{"compound": "Al3PSb2", "space_group": "I-4m2, no. 119", "method": "GW (G0W0 from PBE)", "calculated smallest direct gap [eV]": 1.505}
{"compound": "rhombohedral perovskite NbKO3", "system": "(0001) plane strained biaxially by -2.25%, remaining dimensions unchanged", "method": "PBE", "calculated smallest direct gap [eV]": 2.721}
{"compound": "ZnTe", "space_group": "F-43m", "system": "-1% biaxial strain in the (110) plane", "experimental value": "unstrained ZnTe (F-43m): band gap 2.3 eV (bulk)", "method": "RPBE", "calculated smallest direct gap [eV]": 1.510}
{"compound": "half-Heusler NiTiSi", "method": "MS2", "calculated smallest direct gap [eV]": 1.414}
{"compound": "BN", "space_group": "F-43m, no. 216", "system": "at 2 GPa", "experimental value": "BN (hexagonal (layered), P63/mmc): smallest direct gap 6.42 eV (film, 300 K, photocurrent excitation spectroscopy)", "method": "LDA", "calculated smallest direct gap [eV]": 8.739}
{"compound": "CuBr", "space_group": "P63mc", "system": "on the lattice of CuCl", "experimental value": "unstrained CuBr (zinc blende, F-43m): band gap 3.05 eV (298 K)", "method": "r2SCAN0", "calculated smallest direct gap [eV]": 3.523}
{"compound": "wurtzite BP", "system": "-2.4% (11-20) biaxial strain", "experimental value": "BP (F-43m): smallest direct gap 4.25 eV (film, photo- and electroreflectance)", "method": "GW (G0W0 from PBE)", "calculated smallest direct gap [eV]": 3.189}
{"compound": "TlKO2", "space_group": "R-3m, no. 166", "method": "PBE0@PBE", "calculated smallest direct gap [eV]": 2.881}
{"compound": "AgPN2", "space_group": "I-42d, no. 122", "method": "HSE06@PBE", "calculated smallest direct gap [eV]": 4.249}
{"compound": "trigonal Mg3Sb2", "system": "-1.5% uniaxial deformation along [11-20]", "method": "PBE", "remark": "doubtful: the gap is so narrow that the bands may be crossed or inverted", "calculated smallest direct gap [eV]": 1.196}
{"compound": "matlockite-type SrFBr", "method": "PBE", "calculated smallest direct gap [eV]": 4.994}
{"compound": "antifluorite Li2Se", "space_group": "Fm-3m", "system": "+0.8% uniaxial strain along [001]", "method": "HSE06@PBE", "calculated smallest direct gap [eV]": 4.385}
{"compound": "rutile SnO2", "system": "(001) plane strained biaxially by +1.5%, remaining dimensions unchanged", "experimental value": "unstrained SnO2 (P42/mnm): band gap 3.5 eV (approximate)", "method": "TPSS", "calculated smallest direct gap [eV]": 0.716}
{"compound": "zinc-blende ZnS", "experimental value": "band gap 3.8 eV (cubic, single crystal)", "method": "B3LYP", "calculated smallest direct gap [eV]": 3.613}
{"compound": "2H-InCuO2", "system": "at 8 GPa", "method": "HSE06", "calculated smallest direct gap [eV]": 2.896}
{"compound": "ordered Sc0.5In0.5N", "space_group": "R3m, no. 160", "system": "+0.8% (0001) biaxial strain", "method": "PBEsol", "calculated smallest direct gap [eV]": 1.342}
{"compound": "wurtzite AlN", "space_group": "P63mc", "system": "-1% biaxial strain in the (0001) plane", "experimental value": "unstrained AlN (2H wurtzite, P63mc): band gap 6.3 eV (direct)", "method": "GW (G0W0 from PBE)", "calculated smallest direct gap [eV]": 5.932}
{"compound": "cubic diamond (C)", "system": "(001) plane strained biaxially by +1.6%, remaining dimensions unchanged", "experimental value": "unstrained C (diamond, Fd-3m): smallest direct gap 7.3 eV", "method": "r2SCAN", "calculated smallest direct gap [eV]": 5.462}
{"compound": "ZrSnSe4", "space_group": "I-4, no. 82", "method": "HSE06", "calculated smallest direct gap [eV]": 1.804}
{"compound": "B6P", "space_group": "R-3m, no. 166", "method": "HSE06@PBE", "calculated smallest direct gap [eV]": 3.476}
{"compound": "BPSe4", "space_group": "I-4, no. 82", "method": "PBEsol", "calculated smallest direct gap [eV]": 1.483}
{"compound": "antifluorite Na2Te", "system": "at 6 GPa", "method": "HSE06", "calculated smallest direct gap [eV]": 3.508}
{"compound": "Ruddlesden-Popper CdCs2Cl4", "method": "rSCAN", "calculated smallest direct gap [eV]": 4.162}
{"compound": "CaF2", "space_group": "Fm-3m", "system": "-0.5% biaxial strain in the (001) plane", "experimental value": "unstrained CaF2 (Fm-3m): smallest direct gap 12.1 eV (far-UV reflectance)", "method": "GW (G0W0 from PBE)", "calculated smallest direct gap [eV]": 10.93}